Crystal  Space group  Case  experiment  Theory  Remark  Bulk modulus K [GPa]
Ru21B6Sn2  #225  -  -  MACE-MPA-0 (machine-learned potential)  -  292
Be2Ge2P3As  C2  -  -  DFT (PBEsol)  -  86
Y3Pt2AuIn3  P-62m  -  -  SevenNet-l3i5 (machine-learned potential)  -  90
RhRu6Pt  #187  constrained to the RhCo6Pt lattice  -  PET-OMat-S (machine-learned potential)  -  631
Zr2MnIr2CuAl2  #115  -  -  MACE-MPA-0 (machine-learned potential)  -  152
La4RhLi3  Pmm2  -  -  PET-MAD-S 1.6 (machine-learned potential)  doubtful: it relaxed to a cell whose proportions differ from the given one's by over 8%  31
Ga2In2As3Sb  #156  -  -  DFT (r2SCAN)  -  58
La12Sn3Al  P4/mmm  -  -  PET-OMat-S (machine-learned potential)  -  41
ScHfNi4Si2  #38  -  -  DFT (r2SCAN)  -  172
V2Fe3Al  #123  -  -  PET-OMat-S (machine-learned potential)  -  186
TaCoNi  #63  -  -  hybrid DFT (HSE06)  -  252
FrHgCu2S2  #12  constrained to the FrAuCu2S2 lattice  -  DFT (PBEsol)  -  16
MgZnW2O8  #3  -  -  DFT (PBEsol)  -  152
CoGe4  #152  constrained to the RuGe4 lattice  -  DFT (PBEsol)  -  72
TeAsCl  P3m1  -  -  HSE06+D3  -  25
bismuth telluride (Bi2Te3)  #12  -  Bi2Te3 (R-3m): bulk modulus = 37.4 GPa (at room temperature)  r²SCAN+D3(BJ)  -  27
hafnium titanate (HfTiO4)  #65  -  HfTiO4 (columbite-type (alpha-PbO2), disordered cations, Pbcn): bulk modulus = 147 GPa (ceramic, 300 K, high-pressure x-ray diffraction)  PET-OMat-S (machine-learned potential)  -  212
SrNbNO2  P4/mmm  -  -  DFT (r2SCAN)  -  198
Sr2Ni4Mg3Zn3  P2/m  -  -  DFT (PBEsol)  -  68
NiRu6Al  #123  constrained to the NiCu6Al lattice  -  DFT (r2SCAN)  -  509
Nb4W5  #164  -  -  hybrid DFT (HSE06)  -  259
AlCo2Cu5  #12  -  -  EAM (force field)  -  92
KPbTa2O6  Fm-3m  -  -  MACE-MPA-0 (machine-learned potential)  -  168
Mn4CoIr7Al4  P-43m  -  -  SevenNet-0 (machine-learned potential)  -  229